DFT results

A zinc-for-gallium substitution in Ga2AlAs3 (No. 119) (site fraction 1/10) was studied in PBE, where its length of lattice vector a equals 4.079 angstrom, its c-axis lattice parameter equals 17.16 angstrom, its average distance from the impurity site to the 4 nearest atoms equals 2.470 angstrom and its change in average atomic volume equals -0.248 %. A (100)-oriented surface of Sc5AlN6 (No. 12) (film 4.7 angstroms in thickness) was studied in PET-OMAD-S+D3(BJ) (machine-learned potential), where its surface energy per unit area equals 3.72 J/m^2. Within PBE, a (11-20)-oriented surface of PdCoO2 delafossite (film 7.2 angstroms in thickness) is found to have an electron work function of 4.68 eV. Experiment gives PdCoO2 (R-3m) a work function of 7.8 eV (single crystal, (0001) face, scanning tunnelling microscopy). Within PBEsol, a (100)-oriented surface of ordered In0.6Al0.4P (No. 119) (film 8.1 angstroms in thickness) is found to have a surface energy per unit area of 0.78 J/m^2.